Within MACE-MPA-0 (machine-learned potential), the barium calcium lead oxide BaCaPb2O6 (P4/mmm, no. 123) is found to have a lowest optical phonon at the zone centre (negative if imaginary) of -163.5 cm⁻¹.
Within PBEsol, the yttrium scandium indium nitride YSc6InN8 (C2/m, no. 12) is found to have a formation energy of -1.74 eV/atom.
Cs2Ge2Cl3Br3 (Cm, no. 8) (biaxial ε_∥ = +2.4%, (001) plane) was studied in LDA, where its lattice constant a equals 7.677 Å, its lattice constant b equals 7.657 Å, its lattice constant c equals 10.50 Å, its density equals 4.076 g/cm³, its mean distance to the nearest neighbour equals 2.751 Å and its shortest distance from Cs to its first shell of neighbours equals 3.674 Å.
ZrTiSiGe (Pm, no. 6) (P = 6 GPa) was studied in r2SCAN+rVV10, where its density of states within about 0.2 eV of the Fermi level equals 0.234 states/eV per atom.
Ge2As2Te5 (P-3m1, no. 164) was studied in rev-vdW-DF2 (remark: doubtful: the k-points may have missed a band edge, or a crossing of bands), where its hole mass (harmonic mean over directions) equals 0.070 m_e.
SrTiO3 (Amm2) (+2% biaxial strain in the (010) plane) was studied in PBE, where its lattice constant a equals 4.009 Å, its lattice constant b equals 5.541 Å, its lattice constant c equals 5.724 Å, its density equals 4.793 g/cm³, its mean distance to the nearest neighbour equals 2.057 Å and its shortest distance from Sr to its first shell of neighbours equals 2.682 Å. In experiments on unstrained SrTiO3 (isometric, Pm-3m), the density is 5.13 g/cm³ (single crystal).
Within optB88-vdW, SnGeC2 (Cm, no. 8) is found to have an electron effective mass of 0.18 m_e.
Within LDA (VWN), the tantalum titanium carbide Ta3Ti2C5 (C2/m, no. 12) is found to have a theoretical band gap of 0.00 eV.
Within r2SCAN, LaBiAl2O6 (I-42m) (+1.5% uniaxial strain along [100]) is found to have a lattice constant c of 7.573 Å, a density of 7.594 g/cm³, a mean distance to the nearest neighbour of 2.020 Å, a shortest distance from La to its first shell of neighbours of 2.513 Å, a longest distance from La to its first shell of neighbours of 2.864 Å and a mean transverse strain of -0.338 %.
the nickel copper antimonide Ni3Cu3Sb2 (Pmm2, no. 25) was studied in r2SCAN, where its density of states within about 0.2 eV of the Fermi level equals 0.498 states/eV per atom.
Within CHGNet 0.3.0 (machine-learned potential), the tungsten titanium oxide WTiO4 (Pmn21, no. 31) (remark: doubtful: it relaxed to a cell whose proportions differ from the given one's by over 8%) is found to have a volume of 11.5 Å³/atom.
α-HAlO2 was studied in PBEsol+D3(BJ), where its volume equals 7.2 Å³/atom. As measured, it has a volume of 7.38 Å³/atom (diffraction).